{"formula": "SnCo₂La₂Si", "sg": "P4mm, No. 99", "xc": "PBEsol", "remark": "doubtful: it relaxed to a cell whose proportions differ from the given one's by over 8%; without LO-TO splitting", "ω_max(Γ) [cm^-1]": 324}
{"formula": "In₇P₂As₂Sb₃", "sg": "R3m, No. 160", "case": "under uniaxial strain of -1.2% in the [0001] direction", "xc": "r2SCAN", "lattice constant a [Å]": 4.428, "unit-cell edge length c [Å]": 74.95, "ρ_calc [g/cc]": 5.405, "⟨d_NN⟩ [Å]": 2.649, "shortest P–X distance (X in the first shell) [Å]": 2.548, "longest P–X distance (X = first-shell neighbor) [Å]": 2.654}
{"formula": "Mo2RuAl9", "sg": "P312", "xc": "PBEsol", "B_0 [GPa]": 143}
{"formula": "RbBrF₂", "sg": "R-3m, No. 166", "case": "-0.75% isotropic strain within the (0001) plane", "xc": "vdW-DF-cx", "remark": "without LO-TO splitting", "ω_max(Γ) [cm^-1]": 456}
{"formula": "NaLiZrSe3", "sg": "C2/m", "case": "-1.6% biaxial strain in the (001) plane", "xc": "PET-MAD-S 1.6 (machine-learned potential)", "elastic strain energy [meV per atom]": 3.219, "half-trace of the in-plane stress tensor (compression negative) [GPa]": -1.476}
{"formula": "Nb₃ZrC₃", "sg": "R3m, No. 160", "case": "at p = 3 GPa", "xc": "r2SCAN", "remark": "without LO-TO splitting", "ω_max(Γ) [cm^-1]": 662}
{"formula": "InIr", "sg": "Pm-3m, No. 221", "xc": "HSE06", "density of states within about 0.4 eV of the Fermi energy [states/eV per atom]": 0.437, "Γ-point frequency of the computational cell's topmost phonon branch [cm^-1]": 199.3}
{"formula": "Al₄SeS₅", "sg": "Cm, No. 8", "xc": "r2SCAN+D3(BJ)", "ρ_calc [g/cc]": 2.877, "⟨d_NN⟩ [Å]": 2.279, "lattice constant a [Å]": 19.00, "cell parameter along the b axis [Å]": 3.591, "unit-cell edge length c [Å]": 6.214, "lattice angle β of the conventional cell [deg]": 109.0}
{"formula": "half-Heusler SnAuSc", "xc": "HSE06", "V/N [A^3/atom]": 22.5, "experiment": "volume 22.04 Å³/atom (diffraction)"}
{"formula": "Pt₃SSe₅", "sg": "R3, No. 146", "xc": "LDA", "remark": "doubtful: it includes the strain energy of another functional's geometry", "E_f [eV per atom]": -0.42}
{"formula": "Ga₅InBAs₇", "sg": "R3m, No. 160", "xc": "PBEsol", "remark": "without LO-TO splitting", "ω_max(Γ) [cm^-1]": 620}
{"formula": "AlBa₃O", "sg": "Pm-3m, No. 221", "xc": "SevenNet-0 (machine-learned potential)", "E_f [eV per atom]": -1.11}
{"formula": "Ca₅Sr₃N₄Se", "sg": "Cm, No. 8", "xc": "r2SCAN+D3(BJ)-ATM", "average electron effective mass [m₀]": 1.30}
{"formula": "SnZrS₂Te₂", "sg": "P3m1, No. 156", "case": "under uniaxial strain of +1.5% in the [11-20] direction", "xc": "HSE06+D3(BJ)", "V/N [A^3/atom]": 25.4}
{"formula": "VW₂Nb₂C₅", "sg": "P3m1, No. 156", "xc": "PBEsol", "lowest optical phonon frequency at Γ (imaginary shown as negative) [cm^-1]": 76.17, "phonon-limited basal-plane resistivity at 300 K [μΩ·cm]": 40.05, "phonon-limited electrical resistivity ρ_c at 300 K [μΩ·cm]": 156.4, "electron-phonon coupling constant λ": 0.939, "electron mean free path (EMFP) at 300 K [nm]": 2.490}
{"formula": "LiMgPdSn-type GaCoFeCr", "xc": "PET-OMat-S (machine-learned potential)", "lowest optical phonon frequency at Γ (imaginary shown as negative) [cm^-1]": 167.2}
{"formula": "HfTi3Sn2C6", "sg": "P3m1", "xc": "LDA", "remark": "doubtful: it includes the strain energy of another functional's geometry", "E_f [eV per atom]": 0.21}
{"formula": "Al₃Ga₂Ti", "sg": "P-4m2, No. 115", "xc": "r2SCAN+SOC", "density of states within about 0.2 eV of the Fermi energy [states/eV per atom]": 0.364}
{"formula": "SnHfO₄", "sg": "I-4m2, No. 119", "xc": "HSE06", "calculated lowest direct band-gap energy E_dir [eV]": 5.221}
{"formula": "Al₂AuPt₃Y₂", "sg": "P3m1, No. 156", "xc": "PBEsol", "lowest optical phonon frequency at Γ (imaginary shown as negative) [cm^-1]": 65.91, "phonon-limited basal-plane resistivity at 300 K [μΩ·cm]": 16.81, "phonon-limited electrical resistivity ρ_c at 300 K [μΩ·cm]": 36.83, "electron-phonon coupling constant λ": 0.367, "electron mean free path (EMFP) at 300 K [nm]": 7.293}
{"formula": "BaAg2Br8", "sg": "I422", "xc": "SOGGA", "remark": "without LO-TO splitting", "ω_max(Γ) [cm^-1]": 215}
{"formula": "NaCsTe", "sg": "P-6m2, No. 187", "xc": "HSE06", "calculated lowest direct band-gap energy E_dir [eV]": 2.445, "directionally averaged hole effective mass (harmonic mean) [m₀]": 0.776, "shear modulus (VRH average) [GPa]": 7.52, "Hill-averaged Young's modulus [GPa]": 19.13, "C11 [GPa]": 32.22, "C12 [GPa]": 14.93}
{"formula": "ZrLa₂BaO₆", "sg": "R3, No. 146", "xc": "PBEsol", "θ_D^el [K]": 329.1}
{"formula": "Sn₂Ca", "sg": "P-3m1, No. 164", "xc": "vdW-DF2", "B_0 [GPa]": 31}
{"formula": "BiRb₂SbO₄", "sg": "C2, No. 5", "xc": "BLYP", "directionally averaged hole effective mass (harmonic mean) [m₀]": 2.282}
{"formula": "SnSi₇", "sg": "P3m1, No. 156", "xc": "AM05", "density of states within about 0.2 eV of the Fermi energy [states/eV per atom]": 0.102}
{"formula": "CaSrAsBr", "sg": "R3m, No. 160", "xc": "mBEEF", "V/N [A^3/atom]": 31.6}
{"formula": "AgNaF₆", "sg": "R-3, No. 148", "case": "under uniaxial strain of +1% in the [1-100] direction", "xc": "SevenNet-l3i5 (machine-learned potential)", "V/N [A^3/atom]": 14.8}
{"formula": "ZB InP", "xc": "r2SCAN", "lattice constant a [Å]": 5.905, "ρ_calc [g/cc]": 4.704, "⟨d_NN⟩ [Å]": 2.557, "shortest P–X distance (X in the first shell) [Å]": 2.557, "longest P–X distance (X = first-shell neighbor) [Å]": 2.557, "experiment": "a = 5.87 Å (300 K), density 4.79 g/cm³ (theoretical density)"}
{"formula": "RuTi₃", "sg": "Fm-3m, No. 225", "xc": "rVV10", "remark": "doubtful", "V/N [A^3/atom]": 15.8}
{"formula": "KLaPbF6", "sg": "P3", "xc": "HSE06", "calculated lowest direct band-gap energy E_dir [eV]": 6.556, "directionally averaged hole effective mass (harmonic mean) [m₀]": 2.607}
{"formula": "Zn₂Mg₃O₅", "sg": "I4/mmm, No. 139", "xc": "HSE12", "calculated band gap [eV]": 4.54}